{"formula": "HfHgN2", "sg": "R-3m", "xc": "GGA-PBEsol", "elastic constant C13 [GPa]": 95.05, "elastic constant C33 [GPa]": 498.6, "elastic constant C44 [GPa]": 9.33, "Poisson's ratio (Hill average)": 0.371}
{"formula": "MgGa2ZnBa", "sg": "I-4m2", "xc": "r²SCAN", "resistivity from phonons at 300 K (in the basal plane) [μΩ cm]": 24.61, "resistivity from phonons at 300 K (along c) [μΩ cm]": 17.00, "electron-phonon coupling constant λ": 0.433, "electrons' mean free path at 300 K [nm]": 7.878}
{"formula": "GaAlIn2P3As", "sg": "Cm", "case": "+1% (010) biaxial strain", "xc": "r²SCAN", "remark": "doubtful", "mean electronic relative permittivity": 9.503, "long-wavelength refractive index (mean over directions)": 3.083}
{"formula": "D03 GaFe3", "xc": "MACE-MPA-0 (machine-learned potential)", "volume [Å³/atom]": 12.3, "observed": "GaFe3 (Pm-3m): volume 12.67 Å³/atom (diffraction)"}
{"formula": "CsWBr6", "sg": "R-3m", "case": "+1.5% biaxial strain in the (0001) plane", "xc": "HSE06", "theoretical band gap [eV]": 0.00}
{"formula": "ZnSn5S3Se3", "sg": "R3", "case": "fixed Cd5ZnS3Se3 cell", "xc": "GGA-PBEsol", "theoretical band gap [eV]": 0.00}
{"formula": "Rb4SSe", "sg": "P4/mmm", "xc": "HSE03+SOC", "remark": "doubtful", "hole mass (harmonic mean over directions) [m_e]": 2.782}
{"formula": "K6F4BrCl", "sg": "C2/m", "xc": "mTASK", "mean electron effective mass [m_e]": 0.71}